Computed values

Compound & Symmetry & System & lab value & Theory & Result \\
\hline
CsCl-type TiPd & - & at 5 GPa & TiPd (Pm-3m) at ambient pressure: volume 16.08 Å³/atom (diffraction) & MEAM (force field) & cell volume per atom 15.1 A^3/atom \\
WMo$_{15}$ intermetallic & Pm$\bar{3}$m & - & - & DFT-PBEsol & compression modulus 284 GPa \\
Al$_4$Te$_4$BrClI$_2$ & P1 & - & - & PBEsol+D3(BJ) & harmonic average of the effective mass of holes over crystal directions 0.771 m_e \\
Ni$_2$Cu$_2$Al$_3$ intermetallic & I4mm & +2.4% biaxial strain in the (001) plane & - & DFT-HSE06 & electronic density of states near the Fermi level (within about 0.2 eV) 0.248 states/eV per atom; strain energy 4.730 meV/atom; avg. in-plane stress (+ = tension) 2.535 GPa \\
Zr2GeC MAX phase & P63/mmc & +0.75% biaxial strain in the (0001) plane & - & MS2 & electronic density of states near the Fermi level (within about 0.2 eV) 0.366 states/eV per atom \\
titanium niobium tungsten carbide (Ti$_2$NbWC$_3$) & Cm & +2.4% biaxial strain in the (001) plane, other dimensions held & - & PET-MAD-S 1.6 (machine-learned potential) & strain energy 19.94 meV/atom; avg. in-plane stress (+ = tension) 10.94 GPa \\
Cd$_6$STe$_5$ & P3m1 & - & - & DFT-PBEsol & compression modulus 43 GPa \\
potassium palladium copper chloride (K$_2$PdCu$_2$Cl$_8$) & C2/m & - & - & DFT-r2SCAN & formation energy per atom -1.17 eV per atom \\
SrSbO$_3$ & C2/m & - & - & DFT-r2SCAN & calculated bandgap 1.27 eV \\
K$_2$CdSiTe$_4$ & Fmm2 & - & - & PET-MAD-S 1.6 (machine-learned potential) & compression modulus 19 GPa \\
MnPtSe3S & Pm & spins up-up-down & - & rev-vdW-DF2 & electronic density of states near the Fermi level (within about 0.4 eV) 0.455 states/eV per atom; spin polarization around the Fermi energy -14.02 %; maximum local spin moment 2.743 μ_B; energy relative to the solution from a ferromagnetic initial guess -12.12 meV per Mn atom \\
gallium aluminum selenide (GaAlSe$_2$) & I4/mcm & +1.5% biaxial strain in the (001) plane & - & rSCAN & cell volume per atom 24.2 A^3/atom \\
GaB$_5$P$_6$ & P3m1 & +1.5% biaxial strain in the (10-10) plane & - & DFT-PBEsol & cell volume per atom 13.0 A^3/atom \\
tungsten aluminum nitride (W$_5$AlN$_6$) & P3m1 & - & - & DFT-PBEsol & elastic stiffness coefficient c$_{33}$ 649.7 GPa; elastic stiffness coefficient c$_{44}$ 60.67 GPa; Poisson's ratio ν$_H$ in the Hill approximation 0.376; isotropic aggregate V$_P$ 5.673 km/s; shear sound speed (polycrystalline) 2.533 km/s; θ$_D$ from the mean sound velocity 378.3 K \\
B2 TiIr & - & at 4 GPa & TiIr (phase not stated) at ambient pressure: band gap 0 eV (a metal, no gap) & DFT-HSE06 & calculated bandgap 0.00 eV \\
manganese cobalt silicide (Mn$_5$Co$_6$Si) & Immm & - & - & SOGGA11 & calculated bandgap 0.00 eV \\